Computed values

## Cd4Zn3S2Se5 [R3m]
PET-OMat-S (machine-learned potential) results
volume: 21.0 Å³ per atom

## chalcopyrite copper aluminum selenide
DFT-PBEsol results
volume: 21.3 Å³ per atom
measured: volume = 21.54 Å³/atom (diffraction)

## ordered ZnSiP0.5SbAs0.5 [P1], P1 order with 67% unlike pairs
PET-MAD-S 1.6 (machine-learned potential) results
volume: 23.6 Å³ per atom

## SnGeTe3 [P-31m]
rev-vdW-DF2 results
volume: 31.6 Å³ per atom

## Y2Pd3ZnSi4 [P-4m2]
r2SCAN+D3(BJ) results
volume: 16.8 Å³ per atom

## MgNiN [P4/mmm]
vdW-DF2 results
volume: 12.4 Å³ per atom

## Pt2Al3 [P6_3/mmc], at 3 GPa
LAK results
volume: 16.9 Å³ per atom

## BaCd2Pd [Cmcm]
PET-OMat-S (machine-learned potential) results
volume: 27.4 Å³ per atom

## C4H4Cl2 [P-1], at 6 GPa
PET-OMAD-S+D3(BJ) (machine-learned potential) results
volume: 9.6 Å³ per atom

## NiCoSi4 [R-3m]
DFT (r2SCAN) results
volume: 12.6 Å³ per atom

## ordered Cs2KSb0.5P0.5 [P-6m2]
SCAN results
volume: 46.3 Å³ per atom

## NaCaLuF6 [P3]
DFT-PBEsol results
volume: 11.8 Å³ per atom

## Ti2NbSiGe5 [C2]
MACE-MPA-0 (machine-learned potential) results
volume: 15.8 Å³ per atom

## CsRb2RhO4 [I-4m2], -3% uniaxial strain along [001]
CHGNet 0.3.0 (machine-learned potential) results
volume: 22.6 Å³ per atom

## Sr2CoB2O6 [C2/m]
DFT-PBEsol results
volume: 11.2 Å³ per atom

## CoNi3GeSi3 [R3], -3% biaxial strain in the (0001) plane
SevenNet-l3i5 (machine-learned potential) results
volume: 11.6 Å³ per atom

## LiZrRhPb [F-43m]
hybrid DFT (HSE06) results
volume: 17.1 Å³ per atom

## PbTi2SnO6 [Fm-3m], at 2 GPa
DFT-PBEsol results
volume: 11.8 Å³ per atom

## Ti2CoNiSi2 [R3m]
PET-OMat-S (machine-learned potential) results
volume: 14.8 Å³ per atom

## CrIr4 [I4/m]
DFT-PBEsol results
volume: 13.5 Å³ per atom

## Zn7S3Se4 [Imm2], +0.5% biaxial strain in the (001) plane
DFT (r2SCAN) results
volume: 21.4 Å³ per atom

## Co3Ni7 [C2/m]
DFT-PBEsol results
volume: 10.4 Å³ per atom

## HgMg3S3Te [P3m1]
DFT-PBEsol results
volume: 25.7 Å³ per atom

## HgS [Pm-3m]
PET-OMAD-S (machine-learned potential) results
volume: 19.2 Å³ per atom
measured: HgS (F-43m): volume = 25.05 Å³/atom (diffraction)

## RuAg [Pm-3m]
hybrid DFT (HSE06) results
volume: 15.2 Å³ per atom

## KHgCl3 [Pm-3m]
DFT (r2SCAN) results
volume: 29.2 Å³ per atom

## CuCo5 [C2/m]
DFT (LDA) results
volume: 10.1 Å³ per atom

## ordered In0.5Ga0.25Al0.25Sb [Amm2], +0.5% biaxial strain in the (001) plane
DFT (r2SCAN) results
volume: 32.2 Å³ per atom

## CuGa4MnSe8 [R3m]
SevenNet-0 (machine-learned potential) results
volume: 22.0 Å³ per atom

## Pd3CoPtNi5 [Pm], -1.5% biaxial strain in the (001) plane
DFT-PBEsol results
volume: 12.1 Å³ per atom

## Ti4O5 [I4/m], -1% biaxial strain in the (100) plane
MS-B86bl results
volume: 10.2 Å³ per atom

## Hg7S6Te [R-3m]
DFT-PBEsol results
volume: 21.2 Å³ per atom